cubic NiRh3Al8 (Pm-3m) | DFT-HSE06 | atomic volume: 16.1 Å^3/atom
rhombohedral CaReF6 (R-3), biaxial ε∥ = -1%, (11-20) plane | DFT-HSE06 | atomic volume: 18.2 Å^3/atom
orthorhombic YRu2Si2 (Fmmm) | DFT-HSE06 | atomic volume: 16.4 Å^3/atom
tetragonal Ir2PdGa3 (P4/mmm) | DFT-HSE06 | atomic volume: 14.1 Å^3/atom
trigonal Ta2Ti3CN4 (P3m1) | DFT-r2SCAN | atomic volume: 10.4 Å^3/atom
monoclinic ZrSnTaSe4Te2 (Cm) | DFT-PBEsol | atomic volume: 26.4 Å^3/atom
1T-HfS2 (P-3m1), at 1 GPa | r2SCAN+D3(BJ) | atomic volume: 21.7 Å^3/atom
tetragonal BeGaAlSe4 (I-4) | BEEF-vdW | atomic volume: 23.2 Å^3/atom
cubic CuSnBi (F-43m), at 3 GPa | DFT-PBEsol | atomic volume: 22.8 Å^3/atom
tetragonal ordered Mg0.5Zn0.5O (P4/mmm) | PET-OMat-S (machine-learned potential) | atomic volume: 9.9 Å^3/atom
Sr3La4O9 (R3) | PBEsol+D3 | atomic volume: 18.0 Å^3/atom
rhombohedral Ge2Ga2Se5 (R3m) | r2SCAN+rVV10 | atomic volume: 22.4 Å^3/atom
Mg2SiO4 (Fd-3m), +1.5% uniaxial strain along [111] | rigid-ion Morse (force field) | atomic volume: 9.8 Å^3/atom; vs experimental value: unstrained Mg2SiO4 (Fd-3m): volume = 9.36 Å³/atom (diffraction)
orthorhombic ordered Mg0.25Zn0.75O (Cmmm), ε_[100] = -1.6%, uniaxial | DFT-r2SCAN | atomic volume: 9.6 Å^3/atom
hexagonal SrMgAl4 (P6/mmm) | vdW-DF-cx | atomic volume: 22.3 Å^3/atom
monoclinic C2F6S (P21/m) | DFT (LDA) | atomic volume: 12.3 Å^3/atom